| Compound | Space group | Case | Method | Remark | Highest phonon wavenumber at q = 0 (without LO–TO splitting) [cm-1] | observed |
|---|---|---|---|---|---|---|
| MgAlIn2 | I-4m2 | (001) in-plane biaxial strain of +1.5% | r²SCAN | without LO-TO splitting | 196 | - |
| pyrochlore Lu2Ti2O7 | Fd-3m | at 1.5 GPa | PBEsol | without LO-TO splitting | 793 | - |
| LaNi4Ge | Cmmm | - | PET-OMat-S (machine-learned potential) | without LO-TO splitting | 279 | - |
| Hf2SnSSe5 | P3m1 | - | r²SCAN+D3(BJ) | without LO-TO splitting | 301 | - |
| In2Al2PAs3 | P3m1 | (10-10) in-plane biaxial strain of -2.4% | PET-MAD-S 1.6 (machine-learned potential) | without LO-TO splitting | 444 | - |
| L12 HfPt3 | Pm-3m | - | PBEsol | without LO-TO splitting | 169 | - |
| rock-salt ScN | - | (110) in-plane biaxial strain of +1.5% | r²SCAN | without LO-TO splitting | 292 | ScN (Fm-3m): highest zone-centre phonon 340.7 cm⁻¹ (film, spectroscopic ellipsometry) |
| HfTe2 | P63mc | - | LDA | without LO-TO splitting | 189 | - |
| marcasite-type FeSe2 | Pnnm | - | PBEsol | without LO-TO splitting | 327 | - |
| AuCuIn2O4 | P-6m2 | - | r²SCAN | without LO-TO splitting | 705 | - |
| hexagonal GaP | - | (11-20) in-plane biaxial strain of +3% | r²SCAN | without LO-TO splitting | 349 | unstrained GaP (F-43m): highest zone-centre phonon 366 cm⁻¹ (300 K, infrared reflectivity) |
| Al2B5N6P | R3m | (0001) in-plane biaxial strain of +1.5% | r²SCAN | without LO-TO splitting | 1197 | - |
| zinc-blende GaN | F-43m | external pressure of 12 GPa | Tersoff (force field) | without LO-TO splitting | 848 | GaN (F-43m) at ambient pressure: highest zone-centre phonon 552 cm⁻¹ |
| KTlS | P2_1/m | - | PBEsol | without LO-TO splitting | 207 | - |
| γ-nitrogen (N) | - | external pressure of 2 GPa | PBEsol+D3(BJ) | without LO-TO splitting | 2443 | N2 (Pa-3) at ambient pressure: highest zone-centre phonon 2328 cm⁻¹ (Raman) |
| ZrSc2Pt3Pd3In3 | Imm2 | (100) in-plane biaxial strain of -2% | PET-MAD-S 1.6 (machine-learned potential) | without LO-TO splitting | 234 | - |
| La2Zn2AsSbO2 | P4mm | - | r²SCAN | without LO-TO splitting | 409 | - |
| Hf2TiSe6 | R-3 | (0001) in-plane biaxial strain of -1.5% | rVV10 | without LO-TO splitting | 238 | - |
| HfTiSe2Te2 | Pm | - | r²SCAN+D3(BJ) | without LO-TO splitting | 271 | - |
| Ta8AlGaGe2 | P422 | (001) in-plane biaxial strain of -2.4% | PBEsol | without LO-TO splitting | 417 | - |
| VTaGe4 | C2/m | external pressure of 10 GPa | HSE06 | without LO-TO splitting | 290 | - |
| Cd3Sn3Se2Te4 | C2/m | - | PBEsol | without LO-TO splitting | 135 | - |
| NaSnBr3 | Cmc2_1 | +1.5% biaxial (010) strain at constant perpendicular cell length | r²SCAN+rVV10 | without LO-TO splitting | 187 | - |
| TiRh5 | Cmmm | -2% axial strain in the [001] direction | PET-MAD-S 1.6 (machine-learned potential) | without LO-TO splitting | 243 | - |